Computed values

compound  space group  system  theory  remark  result  expt.
hexagonal boron nitride  -  isolated sheet, 3 layers  r²SCAN+rVV10  -  calculated E_g (direct) 5.376 eV  BN (hexagonal (h-BN), P63/mmc): smallest direct gap 6.45 eV (film, doped, 300 K, photocurrent excitation spectroscopy)
TiMnS4  P2/m  isolated sheet, 2 layers  HSE12s  -  magnetic moment per atom 0.5 μ_B/atom  -
iron trichloride  P1  substitutional sulfur impurity at the chlorine site (SCl) (site 3 of 6), 1 in 24  r²SCAN+D3(BJ)  -  lattice constant a 3.678 Å; b 6.900 Å; unit cell dimension c 9.246 Å; mean dopant–neighbour distance over the 2 closest atoms 2.259 Å; ΔV/V (per-atom volumes) -0.827 %  -
Zn2SeTe  P3m1  substitutional sulfur impurity at the tellurium site (STe) (site 3 of 4), 1 in 12  HSE06 hybrid DFT  -  calculated max. energy gap near E_F 1.476 eV; calculated highest occupied to lowest unoccupied eigenvalue gap 1.476 eV  undoped ZnSe0.5Te0.5 (alloy, F-43m): band gap 2.3 eV
Y2RhPd  P4/mmm  substitutional lithium impurity at the palladium site (LiPd), 1 in 8  r2SCAN meta-GGA  -  ΔE_sub 1.8 eV  -
SrMg2PtGe  I4mm  (100) surface, 8.8 Å film  DFT (PBEsol)  -  density of electronic states g(E) within roughly 0.2 eV on either side of the Fermi level 0.559 states/eV per atom  -
ruthenia  Pa-3  substitutional bismuth impurity at the ruthenium site (BiRu), 25% Bi  DFT (PBEsol)  -  density of electronic states g(E) within roughly 0.4 eV on either side of the Fermi level 0.590 states/eV per atom  -
FrCdCl3  Pm-3m  In substituting for Cd, 1 in 8  HSE06 hybrid DFT  doubtful: it includes the strain energy of another functional's geometry  ΔE_sub 0.8 eV  -